First-principles data

AgCdAlTe₃ (Cm, #8) by GGA-PBEsol => atomic volume 31.3 Å³ per atom
Ta2Pt (I4/mcm) by EAM (force field) => atomic volume 17.8 Å³ per atom
ordered Cs₀.₅K₀.₅InO (P1, #1) by GGA-PBEsol => atomic volume 25.0 Å³ per atom
ordered Sn₀.₅Ge₀.₅O₂ (C2/m, #12) by r2SCAN+D3(BJ) => atomic volume 13.0 Å³ per atom
CSn2Pb (Pmn21) by PET-OMat-S (machine-learned potential) => atomic volume 26.9 Å³ per atom
TiSn2S2Te4 (C2/m) by r2SCAN+D3(BJ) => atomic volume 28.0 Å³ per atom
Zn4SSeTe2 (Amm2) by Stillinger-Weber (force field) => atomic volume 24.9 Å³ per atom
Pt₂Ni₃Al₅ (P4/mmm, #123) by r2SCAN meta-GGA => atomic volume 12.8 Å³ per atom
BeHg₃S₄ (P4̄3m, #215) by r2SCAN meta-GGA => atomic volume 22.5 Å³ per atom
Zr4Ni8AlGaSb2 (C2/m) by SevenNet-l3i5 (machine-learned potential) => atomic volume 15.5 Å³ per atom
Ta₅MoC₅ (P1, #1) by PET-MAD-S 1.6 (machine-learned potential) => atomic volume 11.8 Å³ per atom
Sc₃PdGe₃ (C2/m, #12) by r2SCAN+rVV10 => atomic volume 18.3 Å³ per atom
VNi₂Al (P4/mmm, #123) by SG4 => atomic volume 11.7 Å³ per atom
IrIn₂ (I4/mcm, #140) by mBEEF => atomic volume 19.8 Å³ per atom
BaBi₃ (C2/m, #12) by MACE-MPA-0 (machine-learned potential) => atomic volume 38.6 Å³ per atom
HfMnCu4Ga2 (P4/mmm) by GGA-PBEsol => atomic volume 13.5 Å³ per atom
Ag₃AuCd₂O₈ (P1̄, #2) by r2SCAN meta-GGA => atomic volume 12.5 Å³ per atom
Mn₂ZrWO₈ (Cmmm, #65) by GGA-PBEsol (remark: not the ground state) => atomic volume 11.3 Å³ per atom
Ba₆IrPt (R3̄, #148) by r2SCAN meta-GGA => atomic volume 48.8 Å³ per atom
PtNiAl₂ (Fm3̄m, #225) by GGA-PBEsol => atomic volume 13.1 Å³ per atom
Mg₂PtAl (P6₃/mmc, #194) by PET-OMAD-S (machine-learned potential) => atomic volume 17.6 Å³ per atom
Sr₆SiSn₂ (P6̄2m, #189) by GGA-PBEsol => atomic volume 35.4 Å³ per atom
CaZn₂Sb₂ (P3̄m1, #164) by GGA-PBEsol => atomic volume 24.8 Å³ per atom [experiment: volume = 25.50 Å³/atom (diffraction)]
Li₆TaNb₄VCo₆Al₆ (P1, #1) by GGA-PBEsol => atomic volume 13.0 Å³ per atom
ordered GaSb₀.₂₅P₀.₇₅ (P6₃mc, #186) by GGA-PBEsol => atomic volume 21.9 Å³ per atom
Fe₂Se₃ (R3̄c, #167) by r2SCAN meta-GGA => atomic volume 16.2 Å³ per atom
CoPtO₃ (Cmmm, #65) by SevenNet-l3i5 (machine-learned potential) => atomic volume 11.1 Å³ per atom
Ge2SnTe4 (C2/m) by SevenNet-0 (machine-learned potential) => atomic volume 31.7 Å³ per atom
PtNi₂B (Cmcm, #63) by PET-OMat-S (machine-learned potential) => atomic volume 10.7 Å³ per atom
In2AsSb (P4/nmm) by PET-MAD-S 1.6 (machine-learned potential) => atomic volume 26.0 Å³ per atom
Lu2SiCl2 (C2/m) by r2SCAN+D3(BJ) => atomic volume 24.4 Å³ per atom
Ba₂Ga₃Ge (P6/mmm, #191) by WC => atomic volume 27.6 Å³ per atom